Computed values

[DFT-PBE] Hf3NbC4 in Pm-3m: density of states at the Fermi level = 0.208 states/eV per atom, Hill-averaged shear modulus G_H = 194.2 GPa, Young's modulus (Voigt–Reuss–Hill average) = 463.5 GPa, second-order elastic constant C11 = 541.3 GPa, second-order elastic constant C12 = 106.8 GPa, second-order elastic constant C44 = 180.3 GPa
[rSCAN] ordered Sn0.4Si0.1Ge0.5 in Imm2, #44 (remark: doubtful: it includes the strain energy of another functional's geometry): formation energy from the elements = 0.08 eV atom⁻¹
[PET-MAD-S 1.6 (machine-learned potential)] trirutile-type Li2TiF6, -4.5% equibiaxial strain in (001): lowest q = 0 optical phonon frequency ν_opt (minus sign if imaginary) = 37.62 1/cm
[BLYP] Na2CdSn in P63/mmc, #194: average volume per atom = 29.7 Å³/atom [experiment: volume 27.25 Å³/atom (diffraction)]
[DFT-PBE] brownmillerite Sr2In2O5 in Ima2, #46, -2% uniaxial deformation along [001]: length of lattice vector a = 16.08 Å, b-axis length = 6.160 Å, c = 5.791 Å, ρ_calc = 5.615 g cm⁻³, ⟨d_NN⟩ = 2.180 Å, shortest O–neighbor distance in the first coordination shell = 2.046 Å [experiment: Sr2In2O5 (Ima2): a = 15.84, b = 6.049, c = 5.81 Å (diffraction, on the paper's own axes)]
[DFT-PBE] RuCoPdSi6 in I4mm, #107, +1.2% equibiaxial strain in (110): DOS within ~0.2 eV of E_F = 0.413 states/eV per atom, strain energy = 1.865 meV per atom, half-trace of the in-plane stress tensor (compression negative) = 1.760 GPa
[rev-vdW-DF2] AlB2N3 in C2/m (remark: doubtful): effective mass of electrons = 0.67 m0
[GW (G0W0 from LDA)] LiCl in P63mc, #186, -0.8% equibiaxial strain in (0001): calculated smallest direct gap = 8.940 eV [experiment: unstrained LiCl (rock salt, Fm-3m): band gap 9.4 eV (mostly low-temperature values)]
[HSEsol] ordered GeS0.5Se0.5, 2D sheet, biaxial strain ε_∥ = +1%: electron affinity χ = 3.26 eV
[LAK] PbZnS2 in R-3m, #166, 4 GPa: average volume per atom = 20.9 Å³/atom
[DFT (r2SCAN)] GaAlNAs in R3m, #160, +0.75% equibiaxial strain in (0001): average volume per atom = 16.8 Å³/atom
[GFN1-xTB (tight binding)] TiO2 in Pnma, #62 (remark: doubtful: it relaxed to a cell whose proportions differ from the given one's by over 8%): m_h* (harmonic average over directions) = 1.562 m0 [experiment: TiO2 (anatase, I41/amd): hole mass 0.8 m_e]